| formula | symmetry | system | method | result | measured |
|---|---|---|---|---|---|
| ErTa₃O₉ | P2₁/m, #11 | - | the study of doping limits (r²SCAN, against HSE06's band edges) | CBM energy minus n-type Fermi-level pinning energy 0.45 eV; VBM-referenced Fermi energy at the hole-doping limit 2.22 eV | - |
| Zr₂N | P4₂/mnm, #136 | (201) surface | r2SCAN | surface energy 2.3 J m-2 | - |
| Ca2Pt2Zn | Immm | - | r²SCAN+rVV10 | theoretical electronic band gap 0.0 eV | - |
| LaGe | Cmcm, #63 | - | r2SCAN | mean atomic volume 27 Å3/atom | volume 26.46 Å³/atom (diffraction) |
| BaAu₁₁Zn | C2/m, #12 | (001) surface | RPBE | DFT-RPBE adsorption energy E_ads of O 1.38 eV; DFT-RPBE adsorption energy E_ads of C 4.13 eV; carbon adsorption energy minus oxygen adsorption energy calculated with the RPBE functional 2.75 eV | - |
| Ag₅Sn₂ | C2/c, #15 | - | r2SCAN | bulk elastic modulus 82 GPa | - |
| Sc₄SiS₃ | I4/mmm, #139 | - | revTPSS | mean atomic volume 18 Å3/atom | - |
| Y3O4Br | Cmcm | - | r²SCAN for the defects, against the other code's G0W0 band edges | Fermi-level limit for hole doping measured upward from the one-shot GW valence band top 1.24 eV; n-type Fermi-level limit below the G₀W₀ conduction band edge -0.17 eV | - |